Calculated properties

Q: What does r2SCAN give for ZrTiFe4 [F-43m, #216] (remark: doubtful)?
A: The volume per atom is 14 Å³/atom.

Q: What does vdW-DF-C09 give for Ta3W [Immm, #71]?
A: The volume per atom is 17 Å³/atom.

Q: What does SG4 give for Ca2AuGa3 [Cm, #8] (-2.4% axial strain in the [001] direction)?
A: The volume per atom is 20 Å³/atom.

Task: estimate the r2SCAN-L result for TiPdGe [P-62m, #189].
Answer: volume per atom 16 Å³/atom
Experimentally, TiPdGe (P-62m) has a volume of 15.52 Å³/atom (293 K, diffraction).

Q: What does PBEsol give for BaFCl [P4/nmm]?
A: The volume per atom is 23 Å³/atom.
In the lab, BaFCl (P4/nmm) shows a volume of 23.56 Å³/atom (diffraction).

Task: estimate the HSE06 result for ScPdAgZn [Imm2].
Answer: volume per atom 17 Å³/atom

Q: What does SevenNet-l3i5 (machine-learned potential) give for MgCd2S2Te [P3m1, #156] (under biaxial strain of +3% in the (0001) plane)?
A: The volume per atom is 29 Å³/atom.

Task: estimate the r2SCAN+SOC result for Au3GeBi2 [I4/mmm, #139].
Answer: volume per atom 24 Å³/atom

Q: What does r2SCAN+SOC give for LaNi2Ge2 [I4/mmm, #139]?
A: The volume per atom is 17 Å³/atom.

Q: What does HSE06 give for TaWRu [Amm2, #38]?
A: The volume per atom is 16 Å³/atom.

Task: estimate the LDA result for Ti3PtZn2 [P4mm, #99].
Answer: volume per atom 15 Å³/atom

Q: What does r2SCAN give for rhombohedral KNbO3 (+0.5% axial strain in the [1-100] direction) (remark: doubtful: the cells may differ in a second way, such as a distortion that only some of them made, so their differences needn't come from the stated change)?
A: The volume per atom is 13 Å³/atom.
Experimentally, unstrained KNbO3 (P4mm) has a volume of 12.98 Å³/atom (diffraction).

Q: What does HSE06 give for Ti4C3O [Cmmm, #65]?
A: The volume per atom is 10 Å³/atom.

Q: What does r2SCAN give for BaCaBiF [P4/nmm]?
A: The volume per atom is 31 Å³/atom.

Task: estimate the r2SCAN+SOC result for MgAuZn2Se4 [I-42m, #121].
Answer: volume per atom 24 Å³/atom

Q: What does PBEsol give for YSc2InN4 [P4/mmm] (+1% biaxial strain in the (001) plane)?
A: The volume per atom is 13 Å³/atom.